Calculated properties

| Formula | Symmetry | Theory | Remark | Formation energy [eV per atom] | measured |
|---|---|---|---|---|---|
| V2AlC | R3m | DFT-LDA | doubtful: it includes the strain energy of another functional's geometry | -0.57 | V2AlC (P63/mmc): formation enthalpy -188.3 kJ/mol (298 K, from measured equilibrium temperature) |
| rhombohedral indium gallium aluminum arsenide (In2Ga2Al3As7) | No. 160 | PET-OMat-S (machine-learned potential) | - | -0.34 | - |
| trigonal Sr2SI2 | No. 164 | PET-OMAD-S+D3(BJ) (machine-learned potential) | - | -2.16 | - |
| orthorhombic francium cesium copper bromide (FrCs3CuBr3) | No. 38 | vdW-DF2 | - | -1.55 | - |
| trigonal hafnium tantalum phosphide (Hf3TaP4) | No. 156 | DFT-LDA | - | -1.24 | - |
| monoclinic indium telluride (In2Te5) | No. 12 | DFT-LDA | doubtful: it includes the strain energy of another functional's geometry | -0.17 | In2Te5 (phase not stated): formation enthalpy -175.3 kJ/mol (298.15 K) |
| tetragonal Fe-Ni compound Fe5Ni | No. 123 | PET-OMat-S (machine-learned potential) | not the ground state | 0.05 | - |
| Ag2IrCuAl2 | F222 | PET-OMAD-S (machine-learned potential) | - | -0.14 | - |